DFT results

AlBN2 (space group P-4m2) by GW (G0W0 from PBEsol) → theoretical smallest direct gap 4.561 eV
yttrium oxyselenide (space group #139) by LDA → cell volume per atom 16.7 Å^3/atom
Ni2PdFe2Mn (space group #8), (001) biaxial strain, ε = +2.4% by PBEsol → a 8.227 angstrom, unit cell dimension b 3.726 angstrom, cell parameter along the c axis 5.055 angstrom, mass per unit volume 8.919 g cm⁻³, mean nearest-neighbor separation 2.464 angstrom, min. Pd–1NN distance 2.521 angstrom
AlGa2Sb3 (space group #6), uniaxial [001] strain of +2% by r²SCAN → distance from Sb to its farthest first-shell neighbor 2.703 angstrom, mean ε_trans -0.356 %
ZnGeN2 (space group R-3m), +1% biaxial strain in the (10-10) plane by PET-OMAD-S (machine-learned potential) → cell volume per atom 9.6 Å^3/atom; vs experiment: unstrained ZnGeN2 (Pna21): volume = 11.40 Å³/atom (diffraction)
NbZr3Si4 (space group Pmmm) by LDA (remark: doubtful: it includes the strain energy of another functional's geometry) → formation energy -0.56 eV/atom
GaHgSSe, ultrathin sheet by PBE → a 3.575 angstrom, mean nearest-neighbor separation 2.525 angstrom, thickness between the outermost atoms 5.645 angstrom, min. Se–1NN distance 2.861 angstrom, distance from Se to its farthest first-shell neighbor 2.861 angstrom
wurtzite tin carbide (space group #186), (0001) biaxial strain, ε = -0.75% by PBEsol → cell volume per atom 15.8 Å^3/atom
Ni2PCl (space group #115), +3% biaxial (001) strain at constant perpendicular cell length by PBE → mean nearest-neighbor separation 2.242 angstrom, min. Cl–1NN distance 2.415 angstrom, distance from Cl to its farthest first-shell neighbor 2.415 angstrom
delta-WN (space group P-6m2), +1% biaxial strain in the (0001) plane by LDA → a 2.855 angstrom, cell parameter along the c axis 2.837 angstrom, mass per unit volume 16.40 g cm⁻³, mean nearest-neighbor separation 2.175 angstrom, min. N–1NN distance 2.175 angstrom, distance from N to its farthest first-shell neighbor 2.175 angstrom; vs experiment: WN (hexagonal, WC type (Bh), P-6m2): a = 2.893, c = 2.826 Å (possibly oxygen-containing); unstrained WN (hexagonal, P-6m2): density = 15940 kg/m³
CaF2 (space group Fm-3m), -0.5% biaxial strain in the (111) plane by AM05 → theoretical smallest direct gap 7.627 eV; vs experiment: unstrained CaF2 (Fm-3m): smallest direct gap = 12.1 eV (far-UV reflectance)
ordered Sn0.25Si0.75 (space group #160), (0001) biaxial strain, ε = +4.5% by PBEsol → E_strained − E_unstrained 44.88 meV/atom, average in-plane normal stress (+ tensile, − compressive) 6.280 GPa
ordered GaSe0.625S0.375 (space group #156), (0001) biaxial strain, ε = -1.5% by PBE+D3(BJ) → E_strained − E_unstrained 4.016 meV/atom, average in-plane normal stress (+ tensile, − compressive) -1.889 GPa
TiZrPbCaO6 (space group #6), +3% biaxial (010) strain at constant perpendicular cell length by PBEsol → theoretical smallest direct gap 2.988 eV
barium manganese arsenide (space group #139), P = 20 GPa by r²SCAN → N(E) within ~0.2 eV of EF 0.491 states/eV per atom, electron spin polarization in an energy window around EF -8.59 %, maximum local spin moment 2.161 Bohr magnetons; vs experiment: BaMn2As2 (tetragonal ThCr2Si2-type, I4/mmm) at ambient pressure: ordered moment = 3.88 μB (for Mn, 10 K, neutron powder diffraction)
Sr2ZrTiO6 (space group Amm2) by PBE (remark: without LO-TO splitting) → highest optical phonon frequency at Γ 785 1/cm
wurtzite Si0.5Ge0.5 by rSCAN → cell volume per atom 21.4 Å^3/atom
ordered AlAs0.25P0.75 (space group #215) by PBEsol → cell volume per atom 21.3 Å^3/atom
W2AlCuO8 (space group #3) by HSE06 → theoretical smallest direct gap 1.580 eV
MoW5N6 (space group #187) by RPBE → N(E) within ~0.4 eV of EF 0.536 states/eV per atom
FeTa3S6 (space group #182) by AM05 → total magnetic moment per atom 0.04 μB/atom
chalcopyrite MgSiP2 (space group I-42d) by PBE0@PBE → theoretical bandgap 2.55 eV; vs experiment: band gap = 2.03 eV (chalcopyrite)
AlBiFe2O6 (space group R3), +1.5% uniaxial strain along [0001] by SCAN → CBM effective mass 1.76 m_0
MoZrN2 (space group #164) by PET-OMAD-S (machine-learned potential) → cell volume per atom 10.8 Å^3/atom